BiAlTeO₆ (space group P312, No. 149) by HSE => theoretical smallest valence-to-conduction band separation at the same k-point 4.08 eV, mass per unit volume 6.84 g/cc, formation energy with respect to competing phases -29 meV atom⁻¹
Cu₂MgGeSe₄ (space group I4̄2m, No. 121) by r2SCAN+rVV10 => lattice contribution to the thermal conductivity at 300 K, maximized over direction (Boltzmann equation, r2SCAN functional) 5.06 W/(m·K)
κ-aluminum(III) oxide by r²SCAN => shear modulus of elasticity 117 GPa, E-modulus 298 GPa; vs measured: Al2O3 (α (corundum), R-3c): shear modulus = 162 GPa (ceramic, 99.9% pure), Young's modulus = 386 GPa (ceramic, 99.9% pure)
Ca₃FeRhO₆ (space group R3̄c, No. 167), temperature: 300 by Boltzmann equation in r2SCAN (remark: without scattering by spins) => r2SCAN BTE lattice thermal conductivity at 300 K, averaged over x, y and z 4.01 W/(m·K), minimum over directions of the lattice thermal conductivity κl at 300 K from r2SCAN Boltzmann transport 3.25 W/(m·K), κph anisotropy ratio (max/min, 300 K, r2SCAN-BTE) 1.70
YFe2Al10 (space group Cmcm), (010) surface, no spin by DFT-LDA => vacuum work function 4.61 eV
Sn₂Te₃ (space group Pnma, No. 62) by HSEsol => theoretical VBM–CBM gap 0.00 eV
TbMn₆Ge₆ (space group P6/mmm, No. 191) by r²SCAN => bulk modulus K 133 GPa
CuHg₂BSe₄ (space group I4̄, No. 82), (102)-oriented surface by r2SCAN+rVV10 => surface energy σ 0.39 J m-2
Fe₅Ga₂Si (space group C2/m, No. 12) by r²SCAN => magnetic moment 1.59 μ_B/atom
BaZrTe₃ (space group Pnma, No. 62) by Boltzmann equation in the hybrid HSE06 => HSE06 BTE fraction of phonon thermal conductivity arising from intermode tunneling at 300 K 13.65 %, mean frequency-normalised phonon linewidth at 300 K from HSE06 Boltzmann transport 2.87 %
Gd₃CuO₆ (space group P1̄, No. 2) by GGA-PBEsol => magnetic moment 0.00 μ_B/atom
Y₂W₂C₃ (space group C2/m, No. 12) by r²SCAN => enthalpy of formation -0.43 eV atom⁻¹
X1-gadolinium orthosilicate, (100)-oriented surface by r²SCAN => ionization potential 5.57 eV
Ca₅Bi₂Sb₂ (space group Cmce, No. 64) by r2SCAN+rVV10 => bulk modulus K 39 GPa
Cs₂CdSnTe₄ (space group I4̄, No. 82) by r²SCAN => enthalpy of formation -0.80 eV atom⁻¹
YRu₂Al₁₀ (space group Cmcm, No. 63) by r2SCAN, from the Fermi surface => direction-averaged plasma frequency 2.16 eV
K₂Ni₁₂As₇ (space group P6̄, No. 174), compare: mixture by PBEsol against the same mixture => formation energy with respect to competing phases (PBEsol) 65 meV atom⁻¹
Er₃Au₃Sb₄ (space group I4̄3d, No. 220), (321)-oriented surface by r2SCAN+rVV10 (remark: may be polar) => surface energy σ 1.24 J m-2
Ga₈BiAs₇ (space group F4̄3m, No. 216) by HSE => theoretical VBM–CBM gap 0.53 eV
Zn₂GaO₂N (space group Cmc2₁, No. 36) by an optimally tuned hybrid with spin-orbit coupling => theoretical VBM–CBM gap 3.06 eV
Ag₂GeS₃ (space group Cmc2₁, No. 36) by r²SCAN => bulk modulus K 56 GPa
Cd₂SeS (space group P3m1, No. 156) by r2SCAN+rVV10 => a-axis lattice thermal conductivity at 300 K (r2SCAN, phonon BTE) 6.53 W/(m·K), κL along b at 300 K (r2SCAN, phonon BTE) 6.53 W/(m·K), r2SCAN BTE lattice thermal conductivity along c at 300 K 6.13 W/(m·K), κ-weighted median phonon MFP (r2SCAN, BTE, 300 K) 99.2 nm, isotropic average of the lattice thermal conductivity tensor at 300 K without isotopic disorder (phonon Boltzmann equation, r2SCAN meta-GGA) 6.54 W/(m·K), 4-phonon to total scattering rate ratio for heat-carrying modes (phonon BTE, r2SCAN, 300 K) 40.4 %
RbNa₂P (space group Pmmn, No. 59) by r2SCAN+rVV10 => mass per unit volume 2.31 g/cc, formation energy with respect to competing phases 13 meV atom⁻¹, energy of cohesion 2.08 eV atom⁻¹
chalcopyrite MgSnAs₂ by a model fitted to full electron-phonon transport (PBEsol, on bands fitted to HSE06's) => optimal orientation-averaged n-type S²σ from a model fitted to full e-ph matrix elements 16 μW/(cm K²)
BeAl2SiN4 (space group I-42m), (102) surface by r2SCAN+rVV10 => ionization potential 5.36 eV
VFe₁₄Al (space group Cmmm, No. 65) by phonons alone in PBEsol, with the spins held in order, at 300 K => electron mean free path due to electron-phonon scattering at 300 K 5.7 nm, intrinsic (phonon-limited) resistivity ρ at 300 K 26.82 μΩ-cm
Hg₂GeSiAs₄ (space group I4̄, No. 82), (110)-oriented surface by r2SCAN+rVV10 => surface energy σ 0.79 J m-2
Ca₂PF (space group Pnma, No. 62) by r²SCAN => magnetic moment 0.00 μ_B/atom
cadmium polonide (space group F4̄3m, No. 216) by HSE => cell volume per atom 38.5 Å3/atom; vs measured: volume = 37.01 Å³/atom (diffraction)
nickel(II) stannate (space group R3̄, No. 148) by r²SCAN => κ-weighted median phonon MFP (r2SCAN, BTE, 300 K) 102.2 nm, 4-phonon to total scattering rate ratio for heat-carrying modes (phonon BTE, r2SCAN, 300 K) 3.7 %
Ti₃NbIn₂N₂ (space group P3m1, No. 156) by r²SCAN (remark: the magnetic order is undecided) => maximum local magnetic moment 0.06 Bohr magnetons, magnetic polarization J 0.01 T, spin polarization ratio at the Fermi energy (absolute value) 1 %, magnetic energy difference ΔE = E_other − EFM (lowest-energy other order) 1 meV per magnetic atom
Fe₂Co₃ (space group I4/mmm, No. 139), (105)-oriented surface by r²SCAN => surface energy σ 2.67 J m-2